PBE predicts that Sc2InGaO6 (R3) (biaxially strained by -1.5% in the (0001) plane) (remark: doubtful) has a harmonic average of the effective mass of holes over crystal directions of 1.950 m0.
PBEsol predicts that Cd5ZnS6 (P3m1) (biaxially strained by +1% in the (0001) plane) has a lowest optical-branch frequency at the BZ center (negative for an imaginary mode) of 27.06 1/cm.
SevenNet-l3i5 (machine-learned potential) gives Hf2NbVN4 (C2/m) a lowest optical-branch frequency at the BZ center (negative for an imaginary mode) of 52.88 1/cm.
PET-MAD-S 1.6 (machine-learned potential) predicts that Zr3GeO8 (Immm) (under uniaxial strain of +2% in the [010] direction) has a V/N of 12.1 Å3/atom. Experimentally, unstrained Zr3GeO8 (I-42m) has a volume of 10.91 Å³/atom (diffraction).
r2SCAN predicts that CuZr (Cm) (biaxially strained by +0.5% in the (001) plane) has a longest Zr–neighbour distance in the first coordination sphere of 3.360 Å and a lattice strain Δd/d0 of the (001) planes of -0.590 %.
PBE gives δ-WN (P-6m2) a density ρ of 15.83 g/cc, a mean nearest-neighbor separation of 2.205 Å, a unit-cell edge length a of 2.867 Å, a cell length c of 2.914 Å and a mean distance between the tungsten site and the 6 closest atoms of 2.205 Å. Experiment gives it a density of 15940 kg/m³ (hexagonal) and a = 2.893, c = 2.826 Å (hexagonal, WC type (Bh), possibly oxygen-containing).
GW (G0W0@PBE) gives rock-salt LiCl (Fm-3m) (+1% biaxial strain in the (001) plane) a calculated VBM–CBM gap of 9.03 eV. In the lab, unstrained LiCl (rock salt, Fm-3m) shows a band gap of 9.4 eV (mostly low-temperature values).
PBE+D3(BJ) gives Mg2Zn2STe3 (Pm) (biaxially strained by +0.8% in the (001) plane) an effective mass of electrons of 0.12 m0.